Pt2AuAg8 (space group C2/m), (001) surface, 6.1 Å film by optB88-vdW -> mean density of states in a window of roughly ±0.2 eV centred on E_F 0.317 states/eV per atom
monoclinic Bi3TeSe3 (space group P2_1/m), lead-on-bismuth substitution (Pb_Bi) (next to 4 Se and 2 Te), site fraction 1/12 by DFT (r2SCAN) -> ΔE_sub -0.84 eV
Au3Ag2In2 (space group C2/m) by SOGGA (remark: doubtful: it includes the strain energy of another functional's geometry) -> formation energy from the elements -0.13 eV/atom
tetragonal magnesium carbide MgC2 (space group P4_2/mnm), gold-on-magnesium substitution (Au_Mg), site fraction 1/16 by r2SCAN+rVV10 -> cell spin magnetic moment 1 Bohr magnetons, maximum local spin moment 0.367 Bohr magnetons
rhombohedral lanthanum ruthenium silicide La2RuSi (space group R3m), neutral interstitial boron atom (B_i), cell size N_atoms = 28 by SG4 (remark: doubtful: the average over energy may be far from the value at the Fermi level itself, and can even change the other way) -> mean density of states in a window of roughly ±0.4 eV centred on E_F 0.992 states/eV per atom
monoclinic lanthanum cobalt nitride LaCoN3 (space group C2/m), (010) slab, thickness t = 8.0 Å by r2SCAN+rVV10 -> surface energy per unit area 1.00 J m⁻²
trigonal rhodium nickel phosphide RhNiP (space group P31m), selenium-on-phosphorus substitution (Se_P) (3-fold site), site fraction 1/9 by rVV10 -> mean density of states in a window of roughly ±0.4 eV centred on E_F 0.444 states/eV per atom
orthorhombic Ta-Mo-Pt compound Ta5MoPt10 (space group Immm) by DFT (r2SCAN) -> avg. distance from Ta to its 12 NNs 2.817 Å
orthorhombic magnesium tin oxide Mg3Sn5O8 (space group Cmm2), isolated sheet, 2-layer by DFT-LDA (remark: doubtful) -> valence band maximum below the vacuum level 4.68 eV
Hf3TiS4Se4 (space group Cm), sheet, 2 layers by r2SCAN+rVV10 -> CBM depth below vacuum 5.52 eV
CoPdAu2Ni3 (space group Imm2) by DFT (PBEsol) -> volume 13.0 Å^3/atom
monoclinic Cd5SSeTe3 (space group Cm) by hybrid DFT (HSE06) -> calculated largest energy gap near the Fermi level 1.000 eV, calculated highest occupied to lowest unoccupied eigenvalue gap 1.000 eV
orthorhombic titanium palladium silicide TiPdSi (space group Pnma), manganese-on-titanium substitution (Mn_Ti), 25% Mn-doped by DFT (PBEsol) -> cell spin magnetic moment 2.969 Bohr magnetons, maximum local spin moment 3.035 Bohr magnetons
BaCuAlSi2 (space group I-4m2), (100) surface, 8.7 Å film by optB86b-vdW -> calculated energy band gap 0.00 eV
BaSi2 (space group P4332), Mn substituting for Si, 1 in 16 by DFT (PBEsol) (remark: doubtful: the moment doesn't fit the electron count, so bands are partly filled on this k-mesh) -> cell spin magnetic moment 4.013 Bohr magnetons, maximum local spin moment 3.322 Bohr magnetons
triclinic indium gallium aluminum antimonide In2Ga3Al3Sb8 (space group P1), neutral indium-on-aluminum antisite (In_Al) (site 2 of 3), 32-atom simulation cell, with respect to the elemental phases by TM (remark: doubtful: it includes the strain energy of another functional's geometry) -> ΔE_f 0.05 eV
bulk Janus 2H-MoSSe by LDA (VWN) -> calculated energy band gap 0.74 eV; vs experiment: MoSSe (Janus 1H monolayer, P3m1): optical gap = 1.75 eV (monolayer, 77 K, photoluminescence)
CoPt2Pd (space group R-3m), (11-20) surface, 5.4 Å film by DFT (PBEsol) -> WF 5.18 eV
tetragonal Ir-Co compound Ir5Co4 (space group I4/mmm) by DFT (PBEsol) (remark: not the ground state) -> mean density of states in a window of roughly ±0.4 eV centred on E_F 1.378 states/eV per atom, spin polarisation in the vicinity of the Fermi level -1.43 %, maximum local spin moment 1.345 Bohr magnetons
beta-Y2Si2O7 (space group C2/m), W substituting for Si, 1 in 6 by hybrid DFT (HSE06) -> ΔE_sub 5.37 eV
rhombohedral Ge2O3 (space group R-3), isolated sheet, 1L by rev-vdW-DF2 -> cleavage energy E_cl 0.20 J m⁻²
trigonal calcium copper nickel arsenide Ca3Cu2Ni2As4 (space group P-3m1), neutral copper-on-arsenic antisite (Cu_As) (4-fold site), 33-atom simulation cell, with respect to the elemental phases by hybrid DFT (HSE06) (remark: doubtful: it includes the strain energy of another functional's geometry) -> ΔE_f 2.25 eV
monoclinic Sn4PtS9Se (space group Cm) by rev-vdW-DF2 -> formation energy from the elements -0.46 eV/atom
CoPtPdNi5 (space group P4/mmm) by DFT (PBEsol) -> volume 11.6 Å^3/atom
orthorhombic nickel boride NiB (space group Pnma) by DFT (r2SCAN) -> a 5.456 Å, b lattice parameter 2.957 Å, lattice parameter c 3.929 Å, mass per unit volume 7.283 g cm⁻³, mean nearest-neighbor separation 1.946 Å, smallest interatomic separation 1.777 Å; vs experiment: NiB (CrB type, Cmcm): density = 7.13 g/cm³
Hf-Pt compound HfPt2, (101)-oriented film, t_film ≈ 13 Å, surface ∥ parent {301}_tet by DFT (r2SCAN) -> WF 4.82 eV
trigonal As (space group P-3m1), isolated sheet, 1L by HSE06+D3(BJ) -> calculated minimum vertical band gap 2.848 eV; vs experiment: bulk As (Cmce): band gap = 0.29 eV (quoted from a scanning tunnelling study)
monoclinic Ti3NbGe5Si3 (space group P2) by DFT-LDA -> mean density of states in a window of roughly ±0.4 eV centred on E_F 0.326 states/eV per atom
tetragonal Ca3CuN2O (space group P4/mmm), (110) slab, thickness t = 4.9 Å by BEEF-vdW -> mean density of states in a window of roughly ±0.2 eV centred on E_F 0.781 states/eV per atom
cubic Nb-Co-Ag compound NbCo4Ag (space group F-43m) by DFT-LDA -> total magnetic moment per atom 0.40 μ_B/atom
triclinic gold germanide Au3Ge2 (space group P-1) by DFT (r2SCAN) -> formation energy from the elements 0.11 eV/atom
tetragonal Hf-Co-Au compound Hf2Co2Au (space group P4/mbm), (100) slab, thickness t = 10.4 Å by DFT (r2SCAN) -> mean nearest-neighbor separation 2.570 Å, film thickness (nucleus to nucleus) 8.926 Å, smallest interatomic separation 2.472 Å